{"compound": "Ga6AlAsSb6", "space_group": "R3m", "system": "-2% biaxial strain in the (0001) plane", "method": "r2SCAN", "lattice parameter a [angstrom]": 4.215, "lattice constant c [angstrom]": 74.37, "ρ [g/cm3]": 5.446, "mean nearest-neighbor separation [angstrom]": 2.584, "shortest As–X distance (X in the first shell) [angstrom]": 2.458, "distance from arsenic to the furthest atom in its first coordination sphere [angstrom]": 2.544}
{"compound": "Sc4SSe5", "space_group": "C2/m", "system": "+1.6% [100] uniaxial strain", "method": "r2SCAN", "lattice parameter a [angstrom]": 16.90, "lattice constant b [angstrom]": 3.812, "lattice constant c [angstrom]": 7.710, "ρ [g/cm3]": 4.189, "mean nearest-neighbor separation [angstrom]": 2.640, "shortest Sc–X distance (X in the first shell) [angstrom]": 2.581}
{"compound": "CF5NS2", "space_group": "P-1", "system": "P = 4.5 GPa", "method": "HSE06+D3", "lattice parameter a [angstrom]": 4.551, "lattice constant b [angstrom]": 6.791, "lattice constant c [angstrom]": 7.224, "ρ [g/cm3]": 2.771, "mean nearest-neighbor separation [angstrom]": 1.488, "shortest F–X distance (X in the first shell) [angstrom]": 1.565, "observed": "CF5NS2 (P-1): a = 4.851, b = 7.407, c = 7.946 Å (single crystal, low-temperature single-crystal X-ray diffraction, on the paper's own axes)"}
{"compound": "intermetallic FeCo4Cu3", "space_group": "Pmmm", "method": "PBEsol", "lattice parameter a [angstrom]": 3.496, "lattice constant b [angstrom]": 3.575, "lattice constant c [angstrom]": 6.947, "ρ [g/cm3]": 9.223, "mean nearest-neighbor separation [angstrom]": 2.460, "shortest Fe–X distance (X in the first shell) [angstrom]": 2.469}
{"compound": "RbClF", "space_group": "I4/mmm", "method": "HSE06", "lattice parameter a [angstrom]": 4.022, "lattice constant c [angstrom]": 19.08, "ρ [g/cm3]": 3.011, "mean nearest-neighbor separation [angstrom]": 2.431}
{"compound": "AgSn2Se3", "space_group": "Immm", "system": "+1% biaxial strain in the (001) plane", "method": "r2SCAN", "lattice parameter a [angstrom]": 4.175, "lattice constant b [angstrom]": 5.814, "lattice constant c [angstrom]": 12.19, "ρ [g/cm3]": 6.532, "mean nearest-neighbor separation [angstrom]": 2.902, "shortest Sn–X distance (X in the first shell) [angstrom]": 2.907}
{"compound": "indium(III) antimonide", "space_group": "C2/m", "method": "r2SCAN", "lattice parameter a [angstrom]": 5.363, "lattice constant b [angstrom]": 4.067, "lattice constant c [angstrom]": 5.021, "ρ [g/cm3]": 7.224, "mean nearest-neighbor separation [angstrom]": 3.231, "lattice parameter β (conventional cell) [degrees]": 96.70, "observed": "InSb (zinc blende, F-43m): density 5.789 g/cm³"}
{"compound": "Sn2SeTe", "system": "sheet", "method": "HSE06", "lattice parameter a [angstrom]": 4.351, "lattice constant b [angstrom]": 4.568, "mean nearest-neighbor separation [angstrom]": 2.810, "vertical distance between the top and bottom atoms [angstrom]": 9.332, "shortest Se–X distance (X in the first shell) [angstrom]": 2.727, "distance from selenium to the furthest atom in its first coordination sphere [angstrom]": 2.846}
{"compound": "cesium sodium manganese hydride (Cs2NaMnH6)", "space_group": "P-3m1", "system": "+1.5% (0001) biaxial strain", "method": "PBEsol", "lattice parameter a [angstrom]": 6.268, "lattice constant c [angstrom]": 5.604, "ρ [g/cm3]": 3.046, "mean nearest-neighbor separation [angstrom]": 2.006, "shortest Cs–X distance (X in the first shell) [angstrom]": 3.036, "distance from cesium to the furthest atom in its first coordination sphere [angstrom]": 3.167}
{"compound": "Cu2SiSe3", "space_group": "Cc", "method": "r2SCAN", "lattice parameter a [angstrom]": 6.677, "lattice constant b [angstrom]": 11.73, "lattice constant c [angstrom]": 6.679, "ρ [g/cm3]": 5.247, "mean nearest-neighbor separation [angstrom]": 2.321, "lattice parameter β (conventional cell) [degrees]": 108.4, "observed": "a = 6.669, b = 11.797, c = 6.633 Å (single crystal, single-crystal X-ray diffraction, on the paper's own axes), density 5.237 g/cm³ (β, monoclinic, X-ray density)"}
{"compound": "indium gallium aluminum nitride (InGa4Al2N7)", "space_group": "R3m", "method": "PBEsol", "lattice parameter a [angstrom]": 3.200, "lattice constant c [angstrom]": 55.25, "ρ [g/cm3]": 5.550, "mean nearest-neighbor separation [angstrom]": 1.934}
{"compound": "C6H15N3O7", "space_group": "P21", "system": "P = 3 GPa", "method": "r2SCAN+D3(BJ)", "lattice parameter a [angstrom]": 7.155, "lattice constant b [angstrom]": 5.254, "lattice constant c [angstrom]": 12.28, "ρ [g/cm3]": 1.738, "mean nearest-neighbor separation [angstrom]": 1.119, "shortest H–X distance (X in the first shell) [angstrom]": 1.019, "observed": "C6H15N3O7 (P21): a = 7.851, b = 5.441, c = 12.806 Å (X-ray diffraction, on the paper's own axes)"}
{"compound": "BaPdGa6", "space_group": "P4/mmm", "system": "-1% biaxial strain in the (001) plane", "method": "r2SCAN", "lattice parameter a [angstrom]": 4.430, "lattice constant c [angstrom]": 8.140, "ρ [g/cm3]": 6.881, "mean nearest-neighbor separation [angstrom]": 2.686, "shortest Ga–X distance (X in the first shell) [angstrom]": 2.571, "distance from gallium to the furthest atom in its first coordination sphere [angstrom]": 2.694}
{"compound": "potassium silver platinum fluoride (KAgPtF6)", "space_group": "P312", "system": "+2% (0001) biaxial strain", "method": "r2SCAN", "lattice parameter a [angstrom]": 6.130, "lattice constant c [angstrom]": 4.822, "ρ [g/cm3]": 4.826, "mean nearest-neighbor separation [angstrom]": 2.094, "shortest K–X distance (X in the first shell) [angstrom]": 2.663, "distance from potassium to the furthest atom in its first coordination sphere [angstrom]": 2.663}
{"compound": "Hf2Te", "space_group": "C2/m", "system": "+3% biaxial strain in the (001) plane", "method": "r2SCAN", "lattice parameter a [angstrom]": 15.70, "lattice constant b [angstrom]": 3.864, "lattice constant c [angstrom]": 9.883, "ρ [g/cm3]": 10.74, "mean nearest-neighbor separation [angstrom]": 2.929, "shortest Hf–X distance (X in the first shell) [angstrom]": 2.891}
{"compound": "Ru2DyBP", "space_group": "Cmcm", "method": "PBEsol", "lattice parameter a [angstrom]": 3.816, "lattice constant b [angstrom]": 10.97, "lattice constant c [angstrom]": 7.001, "ρ [g/cm3]": 9.214, "mean nearest-neighbor separation [angstrom]": 2.165, "shortest Ru–X distance (X in the first shell) [angstrom]": 1.921}
{"compound": "intermetallic ScMnPt2", "space_group": "P4/mmm", "system": "-3.6% (001) biaxial strain", "method": "PBEsol", "lattice parameter a [angstrom]": 3.915, "lattice constant c [angstrom]": 3.863, "ρ [g/cm3]": 13.74, "mean nearest-neighbor separation [angstrom]": 2.750, "shortest Mn–X distance (X in the first shell) [angstrom]": 2.750, "distance from manganese to the furthest atom in its first coordination sphere [angstrom]": 2.768}
{"compound": "GeH3BCl5NSi", "space_group": "P21/m", "system": "at 1 GPa", "method": "r2SCAN+D3(BJ)", "lattice parameter a [angstrom]": 7.288, "lattice constant b [angstrom]": 6.658, "lattice constant c [angstrom]": 9.013, "ρ [g/cm3]": 2.324, "mean nearest-neighbor separation [angstrom]": 1.682}
{"compound": "InGeS3", "space_group": "C2/m", "system": "P = 1 GPa", "method": "r2SCAN+D3(BJ)", "lattice parameter a [angstrom]": 12.21, "lattice constant b [angstrom]": 3.614, "lattice constant c [angstrom]": 9.936, "ρ [g/cm3]": 4.297, "mean nearest-neighbor separation [angstrom]": 2.305, "shortest Ge–X distance (X in the first shell) [angstrom]": 2.215}
{"compound": "titanium gallium carbide (Ti2GaC)", "space_group": "R3m", "system": "-2% [1-100] uniaxial strain", "method": "r2SCAN", "lattice parameter a [angstrom]": 3.016, "lattice constant c [angstrom]": 20.26, "ρ [g/cm3]": 5.473, "mean nearest-neighbor separation [angstrom]": 2.265, "shortest Ti–X distance (X in the first shell) [angstrom]": 2.069, "distance from titanium to the furthest atom in its first coordination sphere [angstrom]": 2.117}
{"compound": "Al2Ga2NP3", "space_group": "P3m1", "method": "HSE06", "lattice parameter a [angstrom]": 3.669, "lattice constant c [angstrom]": 12.13, "ρ [g/cm3]": 3.525, "mean nearest-neighbor separation [angstrom]": 2.194, "shortest P–X distance (X in the first shell) [angstrom]": 2.292, "distance from phosphorus to the furthest atom in its first coordination sphere [angstrom]": 2.368}
{"compound": "Hg4Cd3STe6", "space_group": "R3m", "method": "r2SCAN", "lattice parameter a [angstrom]": 4.583, "lattice constant c [angstrom]": 78.42, "ρ [g/cm3]": 6.764, "mean nearest-neighbor separation [angstrom]": 2.783}
{"compound": "Bi2SbS4", "space_group": "Imma", "method": "r2SCAN", "lattice parameter a [angstrom]": 7.908, "lattice constant b [angstrom]": 11.14, "lattice constant c [angstrom]": 8.452, "ρ [g/cm3]": 5.959, "mean nearest-neighbor separation [angstrom]": 2.805, "shortest Bi–X distance (X in the first shell) [angstrom]": 2.787}
{"compound": "mercury magnesium zinc telluride (HgMg2ZnTe4)", "space_group": "Pmm2", "method": "HSE06", "lattice parameter a [angstrom]": 4.527, "lattice constant b [angstrom]": 9.061, "lattice constant c [angstrom]": 6.407, "ρ [g/cm3]": 5.213, "mean nearest-neighbor separation [angstrom]": 2.736}
{"compound": "Hf4SnS7Se3", "space_group": "P3m1", "system": "+0.8% uniaxial strain along [11-20]", "method": "HSE06+D3", "lattice parameter a [angstrom]": 3.666, "lattice constant c [angstrom]": 30.64, "ρ [g/cm3]": 5.996, "mean nearest-neighbor separation [angstrom]": 2.562, "shortest Se–X distance (X in the first shell) [angstrom]": 2.652, "distance from selenium to the furthest atom in its first coordination sphere [angstrom]": 2.661}
{"compound": "AgCd2GaSe4", "space_group": "Cm", "system": "+1% biaxial strain in the (010) plane", "method": "r2SCAN", "lattice parameter a [angstrom]": 15.60, "lattice constant b [angstrom]": 4.153, "lattice constant c [angstrom]": 7.483, "ρ [g/cm3]": 5.479, "mean nearest-neighbor separation [angstrom]": 2.518, "shortest Ga–X distance (X in the first shell) [angstrom]": 2.380, "observed": "unstrained AgCd2GaSe4 (orthorhombic wurtzite superstructure): density 5.763 g/cm³ (calculated from lattice parameters)"}
{"compound": "Sn2HfS5Se", "space_group": "Cm", "system": "P = 1 GPa", "method": "r2SCAN+rVV10", "lattice parameter a [angstrom]": 13.43, "lattice constant b [angstrom]": 3.657, "lattice constant c [angstrom]": 8.593, "ρ [g/cm3]": 5.313, "mean nearest-neighbor separation [angstrom]": 2.558, "shortest Sn–X distance (X in the first shell) [angstrom]": 2.550}
{"compound": "IrIn2", "space_group": "Fddd", "system": "-1.5% uniaxial strain along [100]", "method": "r2SCAN", "lattice parameter a [angstrom]": 5.279, "lattice constant b [angstrom]": 9.955, "lattice constant c [angstrom]": 18.15, "ρ [g/cm3]": 11.75, "mean nearest-neighbor separation [angstrom]": 2.724, "shortest In–X distance (X in the first shell) [angstrom]": 2.703}
{"compound": "Sc2CF2", "space_group": "R-3m", "method": "r2SCAN+D3(BJ)", "lattice parameter a [angstrom]": 3.266, "lattice constant c [angstrom]": 21.07, "ρ [g/cm3]": 3.582, "mean nearest-neighbor separation [angstrom]": 2.211}
{"compound": "carbon disulphide", "space_group": "Pnma", "system": "P = 1.5 GPa", "method": "HSE06+D3", "lattice parameter a [angstrom]": 8.383, "lattice constant b [angstrom]": 6.313, "lattice constant c [angstrom]": 5.437, "ρ [g/cm3]": 1.758, "mean nearest-neighbor separation [angstrom]": 1.540, "shortest S–X distance (X in the first shell) [angstrom]": 1.540, "observed": "CS2 (phase not stated) at ambient pressure: density 1.5539 g/cm³ (157.5 K)"}
{"compound": "cobalt platinum tin germanide (Co2PtSnGe)", "space_group": "Amm2", "system": "P = 6 GPa", "method": "PBEsol", "lattice parameter a [angstrom]": 4.758, "lattice constant b [angstrom]": 4.034, "lattice constant c [angstrom]": 8.265, "ρ [g/cm3]": 10.56, "mean nearest-neighbor separation [angstrom]": 2.420, "average distance from the Sn site to its 7 nearest neighbors [angstrom]": 2.602}
{"compound": "platinum selenide (Pt2Se3)", "space_group": "R-3m", "system": "-3% (0001) biaxial strain", "method": "r2SCAN+D3(BJ)", "lattice parameter a [angstrom]": 3.626, "lattice constant c [angstrom]": 52.38, "ρ [g/cm3]": 10.47, "mean nearest-neighbor separation [angstrom]": 2.462, "shortest Se–X distance (X in the first shell) [angstrom]": 2.416, "distance from selenium to the furthest atom in its first coordination sphere [angstrom]": 2.494}